Cs2Cd2Br3Cl3 [R-3m] by PBE0@PBE → computed direct band gap 2.946 eV
PdNi3Si2 [P-3m1] by LAK → near-Fermi-level density of states (DOS, window half-width ≈ 0.2 eV) 0.519 states/eV per atom
TiSiC2 [P3m1], (0001)-plane biaxial strain: +1.6%, cell clamped out of plane by PBEsol (remark: doubtful) → E_strained − E_unstrained 7.765 meV per atom
double perovskite Cs2AgInF6 [Fm-3m], +1.5% uniaxial strain along [001] by r2SCAN → volume 18.7 Å³ per atom
Cu2OSe [P-4m2], shear strain of +4.5% between the [100] and [001] directions by PBEsol → near-Fermi-level density of states (DOS, window half-width ≈ 0.2 eV) 0.438 states/eV per atom, average Fermi velocity 4.703 10⁵ m/s
MgCd3S4 [Amm2], -1.5% uniaxial strain along [001] by PBE → longest Mg bond length in the first coordination shell 2.488 angstrom, average lateral strain 0.619 %
NbMo2ReS8 [P3m1] by PBE+D3(BJ) → volume 17.4 Å³ per atom
RbOH [P21/m], +1.5% biaxial strain in the (010) plane by GW (G₀W₀@PBE) → computed direct band gap 5.786 eV
Hf2VNiSi4 [Pm] by PET-OMat-S (machine-learned potential) → VRH shear modulus G 53.25 GPa, Young's modulus (Voigt–Reuss–Hill average) 140.2 GPa, Poisson's ratio from the Hill-averaged bulk and shear moduli 0.317, longitudinal wave velocity of the polycrystalline aggregate 5.086 km/s, speed of sound (shear waves, polycrystal) 2.634 km/s, ΘD (elastic) 350.9 K
2H-AlN by optB88-vdW → volume 10.7 Å³ per atom [experimental value: volume 10.43 Å³/atom (diffraction)]
Au4PbGeP4 [Amm2] by vdW-DF2 → formation energy per atom 0.01 eV atom⁻¹
TaTiCSn [Pmm2], pressure: 10 GPa by r2SCAN → computed electronic band gap 0.00 eV
Hf2S3O [P21], -2.4% biaxial strain in the (001) plane by PBE → length of lattice vector a 5.704 angstrom, unit-cell edge length b 5.839 angstrom, c lattice constant 6.729 angstrom, density 6.983 g/cm^3, mean nearest-neighbor separation 2.288 angstrom, minimum first-shell coordination distance d_min of O 2.083 angstrom
Na4LiBr5 [I4/mmm], uniaxially strained by -1% along [001] by PBE → average lateral strain 0.231 %
Au6CdZrSe6 [R3], at 4 GPa by MS2 → computed electronic band gap 0.25 eV
cubic CoPb2TeO6, +3% (001) biaxial strain by PBE (remark: not the ground state) → computed electronic band gap 0.00 eV
KCu3MnS4 [P-43m], +1.5% biaxial strain in the (001) plane by PBEsol → density 3.711 g/cm^3, mean nearest-neighbor separation 2.302 angstrom, minimum first-shell coordination distance d_min of Mn 2.159 angstrom, longest Mn bond length in the first coordination shell 2.159 angstrom, perpendicular strain ε⊥ along the (001) normal -2.313 %
Mo4Re [C2/m], -0.5% (001) biaxial strain by PBEsol → volume 15.1 Å³ per atom
Al3BN4 [Pm], pressure: 6 GPa by HSE06@PBE → computed electronic band gap 5.74 eV
Bi4P2Te5Se [P3m1], -1% (10-10) biaxial strain by optB88-vdW → volume 30.9 Å³ per atom
TiW2NbO8 [P2/m] by r2SCAN (remark: doubtful: it includes the strain energy of another functional's geometry) → formation energy per atom -2.46 eV atom⁻¹
ZrNbIr2 [Pm], with the lattice vectors of ZrNbNi2 by PBEsol → near-Fermi-level density of states (DOS, window half-width ≈ 0.2 eV) 0.596 states/eV per atom, average Fermi velocity 4.367 10⁵ m/s
Zn2InAl3O8 [R-3m] by PBE → CBM effective mass 0.28 m_0
HfZrN2 [P-6m2], +2.25% (10-10) biaxial strain by PBEsol (remark: doubtful) → average Fermi velocity 4.741 10⁵ m/s